DFT results

PBEsol predicts that CoNbO4 (No. 12) has a unit-cell parameter a of 12.09 Å, a b lattice parameter of 3.776 Å, a unit-cell parameter c of 6.410 Å, a theoretical density of 5.148 g/cm^3, an avg. NN distance rNN of 1.843 Å and a β angle of the conventional unit cell of 107.8 degrees. Measurements on CoNbO4 (C2/m) find a = 12.129, b = 3.749, c = 6.512 Å (on the paper's own axes).

PBE predicts that V substituting for Ta in TaCuS2 (P63mc) (1 in 8) has a unit-cell parameter a of 3.366 Å, a unit-cell parameter c of 13.30 Å, a mean distance between the dopant and its 6 nearest neighbours of 2.439 Å and a change in cell volume per atom of -0.870 %.

PBEsol gives NbSiC2 (No. 156) a unit-cell parameter a of 3.196 Å and a unit-cell parameter c of 10.94 Å.

r2SCAN predicts that BaAl4 (No. 139) has a unit-cell parameter a of 4.559 Å and a unit-cell parameter c of 11.33 Å. When it is measured, a = 4.566, c = 11.278 Å (body-centred tetragonal BaAl4 type).

PBE+D3(BJ) gives TaMoSe4 (P-6m2) a unit-cell parameter a of 3.354 Å and a unit-cell parameter c of 12.66 Å.

r2SCAN gives Ag4WO4 (No. 139) a unit-cell parameter a of 7.179 Å, a unit-cell parameter c of 4.958 Å, a theoretical density of 8.829 g/cm^3, an avg. NN distance rNN of 2.109 Å and a separation of the closest pair of atoms of 1.892 Å.

r²SCAN+D3(BJ) gives GaNbS2Se2 (No. 6) a unit-cell parameter a of 5.922 Å, a b lattice parameter of 3.529 Å, a unit-cell parameter c of 6.490 Å, a theoretical density of 4.726 g/cm^3, an avg. NN distance rNN of 2.399 Å and a β angle of the conventional unit cell of 94.69 degrees.

PBEsol gives As substituting for Se in a sheet of HfZr2Se6 (1 in 24) a unit-cell parameter a of 6.427 Å, a vertical distance between the top and bottom atoms of 3.210 Å, a mean distance between the dopant and its 3 nearest neighbours of 2.625 Å and a relative change in area per atom of -1.004 %.

r2SCAN gives Ni substituting for Ga in AlInGaPSb2 (P21) (1 in 4) a unit-cell parameter a of 6.016 Å, a b lattice parameter of 6.004 Å, a unit-cell parameter c of 9.565 Å, a mean distance between the dopant and its 4 nearest neighbours of 2.477 Å and a change in cell volume per atom of -1.635 %.

PBE gives the point defect O_N in rock-salt HfN (1 out of 16) a unit-cell parameter a of 4.552 Å, a mean distance between the dopant and its 6 nearest neighbours of 2.377 Å and a change in cell volume per atom of 0.289 %.

PBE predicts that the point defect Bi_Sr in SrHfO3 (No. 74) (1 out of 6) has a unit-cell parameter a of 5.843 Å, a b lattice parameter of 8.184 Å, a unit-cell parameter c of 5.869 Å and a change in cell volume per atom of 0.948 %.

PBEsol predicts that tantalum-site vanadium in TaNbO5 (No. 11) (1 out of 4) has a unit-cell parameter a of 3.830 Å, a b lattice parameter of 7.588 Å, a unit-cell parameter c of 6.848 Å, a mean distance between the dopant and its 6 nearest neighbours of 1.951 Å and a change in cell volume per atom of -1.879 %.

PBEsol gives the point defect In_Nb in NbZrO4 (No. 115) (doped at 1 in 4, biaxially strained by -2.4% in the (001) plane) a unit-cell parameter a of 3.473 Å, a unit-cell parameter c of 5.258 Å, a mean distance between the dopant and its 8 nearest neighbours of 2.287 Å and a change in cell volume per atom of 2.487 %.

PBE predicts that NiCu2 (No. 139) has a unit-cell parameter a of 2.537 Å and a unit-cell parameter c of 10.74 Å.

PBE predicts that ZrTiC2 (R-3m) has a unit-cell parameter a of 3.212 Å and a unit-cell parameter c of 15.64 Å.

PBE predicts that Cd3F2Br4 (No. 139) has a unit-cell parameter a of 8.111 Å, a unit-cell parameter c of 8.638 Å, a theoretical density of 4.061 g/cm^3, an avg. NN distance rNN of 2.454 Å and a separation of the closest pair of atoms of 2.159 Å.

PBE gives the point defect Bi_Zr in cubic perovskite BaZrO3 (1 out of 8) a unit-cell parameter a of 4.252 Å, a mean distance between the dopant and its 6 nearest neighbours of 2.221 Å and a change in cell volume per atom of 1.495 %.

r2SCAN predicts that O substituting for C in Ti3C2Si (P63/mmc) (1 in 16) has a unit-cell parameter a of 3.060 Å, a unit-cell parameter c of 17.68 Å, a mean distance between the dopant and its 6 nearest neighbours of 2.158 Å and a change in cell volume per atom of -0.475 %.

PBEsol predicts that MgCd4ZnS6 (No. 156) has a unit-cell parameter a of 4.045 Å and a unit-cell parameter c of 19.88 Å.

PBE gives ZrTa2WC4 (Cmmm) a unit-cell parameter a of 6.358 Å, a b lattice parameter of 9.000 Å and a unit-cell parameter c of 3.185 Å.

PBE predicts that the point defect Ga_Si in LaRu3Si2 (No. 191) (16.7% Ga-doped) has a unit-cell parameter a of 5.737 Å, a unit-cell parameter c of 3.583 Å, a mean distance between the dopant and its 6 nearest neighbours of 2.598 Å and a change in cell volume per atom of 0.913 %.

rev-vdW-DF2 gives SnZnTeSe (No. 160) a unit-cell parameter a of 4.204 Å, a unit-cell parameter c of 44.34 Å, a theoretical density of 5.736 g/cm^3, an avg. NN distance rNN of 2.722 Å and an average interlayer spacing of 14.78 Å.

PBE predicts that SnGe (No. 69) has a unit-cell parameter a of 5.481 Å, a b lattice parameter of 6.097 Å, a unit-cell parameter c of 11.48 Å, a theoretical density of 6.623 g/cm^3, an avg. NN distance rNN of 2.727 Å and a separation of the closest pair of atoms of 2.600 Å.

r2SCAN gives PbSn4Se5 (No. 139) a unit-cell parameter a of 4.278 Å and a unit-cell parameter c of 30.26 Å.

PBEsol predicts that Cr substituting for Al in B2 CoAl (Pm-3m) (1 in 16) has a unit-cell parameter a of 2.823 Å, a mean distance between the dopant and its 8 nearest neighbours of 2.437 Å and a change in cell volume per atom of 0.041 %.

PBE gives Y3Sc2InN6 (No. 156) a unit-cell parameter a of 3.372 Å and a unit-cell parameter c of 16.29 Å.

rev-vdW-DF2 gives BN (No. 42) a unit-cell parameter a of 2.512 Å, a b lattice parameter of 6.558 Å, a unit-cell parameter c of 4.344 Å, a theoretical density of 2.303 g/cm^3, an avg. NN distance rNN of 1.449 Å and an average interlayer spacing of 3.279 Å. In the lab, BN (zincblende, F-43m) shows a density of 3.45 g/cm³ (experimental, not X-ray).

PBEsol gives Y substituting for Mg (site 2 of 3) in Mg3Zn5O8 (Pm) (1 in 6) a unit-cell parameter a of 7.695 Å, a b lattice parameter of 3.322 Å, a unit-cell parameter c of 7.702 Å, a mean distance between the dopant and its 4 nearest neighbours of 2.133 Å and a change in cell volume per atom of 3.404 %.

PBE gives AgCuAs2S2 (No. 31) a unit-cell parameter a of 3.886 Å, a b lattice parameter of 11.88 Å, a unit-cell parameter c of 5.692 Å, a theoretical density of 4.871 g/cm^3, an avg. NN distance rNN of 2.325 Å and a separation of the closest pair of atoms of 2.251 Å.

PBE gives MgYTl (No. 189) a unit-cell parameter a of 7.564 Å, a unit-cell parameter c of 4.672 Å, a theoretical density of 6.835 g/cm^3, an avg. NN distance rNN of 3.034 Å and a separation of the closest pair of atoms of 2.923 Å. Experimentally, it has a = 7.505, c = 4.598 Å (diffraction).

PBE gives Mg3HgS2Se2 (No. 25) a unit-cell parameter a of 4.190 Å, a b lattice parameter of 8.367 Å and a unit-cell parameter c of 5.889 Å.

LDA predicts that Re3Co (No. 194) has a unit-cell parameter a of 5.328 Å, a unit-cell parameter c of 4.278 Å, a theoretical density of 19.50 g/cm^3, an avg. NN distance rNN of 2.634 Å and a separation of the closest pair of atoms of 2.634 Å.